r2SCAN+rVV10 predicts that NbSeS (P321) has a formation enthalpy of -1.10 eV/atom.
DFT (r2SCAN) gives Ir$_{5}$Ge (C2/m) a formation enthalpy of 0.08 eV/atom.
r2SCAN+rVV10 gives Ta10Te5Se14 (R3) a formation enthalpy of -0.79 eV/atom.
DFT (r2SCAN) gives Ba$_{2}$CaRuO$_{6}$ (Fm$\bar{3}$m) a formation enthalpy of -2.43 eV/atom.
DFT (r2SCAN) gives Pt$_{3}$Ge$_{2}$ (Ibam) a formation enthalpy of -0.35 eV/atom.
DFT (r2SCAN) predicts that Ba$_{3}$Lu$_{3}$IrO$_{9}$ (R3) has a formation enthalpy of -3.03 eV/atom.
DFT (r2SCAN) gives Li$_{6}$Cu$_{7}$ (R$\bar{3}$m) a formation enthalpy of -0.04 eV/atom.
DFT (r2SCAN) predicts that Cd$_{3}$Al$_{2}$Ge$_{3}$O$_{12}$ garnet has a formation enthalpy of -2.10 eV/atom.
r2SCAN+rVV10 gives Mg$_{6}$ZnAlSbTe$_{7}$ (Pmn2$_{1}$) a formation enthalpy of -0.86 eV/atom.
DFT (r2SCAN) predicts that Ni3Sn-type LaAl3 (P63/mmc) has a formation enthalpy of -0.48 eV/atom. Measurements on LaAl3 (P63/mmc) find a formation enthalpy of -0.456 eV/atom (powder, direct calorimetry).
DFT (r2SCAN) predicts that Mg$_{3}$Cu$_{3}$Ga$_{8}$ (Immm) has a formation enthalpy of -0.13 eV/atom.
DFT (r2SCAN) predicts that CoNiSi (P6$_{3}$/mmc) has a formation enthalpy of -0.39 eV/atom.